First-principles data

Within r2SCAN, Cs1 F6 Pt1 Rb1 (P-31c, #163) is found to have an E_above_hull of 58 meV per atom, a cohesive energy Ec of 3.72 eV atom⁻¹, a volumetric mass density of 4.55 g cm⁻³ and a formation energy with SOC of -2.356 eV atom⁻¹. Within r2SCAN, Al1 Mn4 Mo1 (F-43m, #216) is found to have a bare intraband plasma frequency ħω_p of 2.36 eV, a lowest plasmon excitation energy of 18.91 eV, a solar absorptance of an opaque sample of 40 %, a visible light transmittance of a 10 nm film of 15 % and an avg. Im ε_inter for λ from 800 to 2500 nm of 48. Within r2SCAN, Cu1 Sc6 Sn2 (P-62m, #189) is found to have an enthalpy of formation of -0.49 eV atom⁻¹. HfMnFe4 (F-43m) was studied in r2SCAN, where its Vzz(Hf) equals 0.00 ×10²¹ V/m², its Vzz(Mn) equals 0.00 ×10²¹ V/m², its Vzz(Fe) equals -3.79 ×10²¹ V/m² and its EFG asymmetry parameter η at the Fe site equals 0.00. Gd2Pd2Pb (P4/mbm) was studied in r2SCAN, where its compression modulus equals 88 GPa. B5 La2 Ru3 (C2, #5) was studied in r2SCAN, where its elastic stiffness C46 equals 2.1 GPa. Within r2SCAN+rVV10 shifted to the HSE06 gap, C5H16Cl2MgO9P2 (P-1, #2) is found to have a n(589 nm) at 37° from the b axis of 1.56, a RI at 589 nm (28° from the c axis) of 1.59 and a RI at 589 nm (vibration direction 38° from a) of 1.63. Experiment gives Pt1 S1 Sb1 (P213) a band gap of 0 eV (a metal, no gap). Pt1 S1 Sb1 (Pca2_1, #29) was studied in r2SCAN, where its calculated band gap equals 0.00 eV. LaCuGe3 (Cmmm) was studied in r2SCAN, where its imaginary part of the dielectric constant due to interband transitions at 0.5 eV equals 96, its imaginary part of the dielectric constant due to interband transitions at 0.75 eV equals 51, its imaginary part of the dielectric constant due to interband transitions at 1 eV equals 30, its imaginary part of the dielectric constant due to interband transitions at 1.25 eV equals 27, its imaginary part of the dielectric constant due to interband transitions at 1.5 eV equals 25 and its imaginary part of the dielectric constant due to interband transitions at 2 eV equals 16. Ag2 F6 Sr1 Zn1 (P2_1/c, #14) was studied in r2SCAN, where its atomic volume equals 14.6 Å3/atom. Within r2SCAN+rVV10 shifted to the HSE06 gap, Cl10 N1 Rb3 Ta2 (I4/mmm, #139) is found to have a direct-transition absorption onset at α = 1 × 10⁴ cm⁻¹ of 4.10 eV, a calculated absorption onset relative to the band gap of 0.19 eV, a direct-transition absorption onset at α = 10 × 10⁴ cm⁻¹ of 4.13 eV, an optical absorption coefficient for vertical transitions at a wavelength of 589 nm of 0.00 per μm and an ideal solar cell efficiency for a 0.5 μm thick absorber with direct absorption only of 0.0 %. Within r2SCAN+rVV10, Ge3 Pd1 Te4 Y8 (R-3m, #166) is found to have a position of the reflectivity dip of 500 nm and a R_min at the reflectivity dip of 32 %. Within r2SCAN, ThRu3B2 (P6/mmm) is found to have an optical absorption per unit volume of a small spherical particle in water between 400 and 700 nm of 11 μm²/μm³ and an optical absorption per unit volume of a small spherical particle in water between 700 and 1350 nm of 5.5 μm²/μm³. Within r2SCAN+rVV10, C5H6N4OS (C2/c, #15) is found to have an enthalpy of formation of -0.21 eV atom⁻¹. K3BrCl2 (P-3m1) was studied in r2SCAN+rVV10, where its potassium 3p occupation number per atom equals 6.0, its band center ε_3p − E_VBM of occupied K states equals -11.35 eV, its bromine 4p occupation number per atom equals 5.8, its band center ε_4p − E_VBM of occupied Br states equals -0.44 eV, its chlorine 3p occupation number per atom equals 5.8 and its band center ε_3p − E_VBM of occupied Cl states equals -0.97 eV. Within r2SCAN+rVV10, Ce1 Cl6 Pt1 (C2/m, #12) is found to have a band center ε_3p − E_VBM of occupied Cl states of -2.72 eV.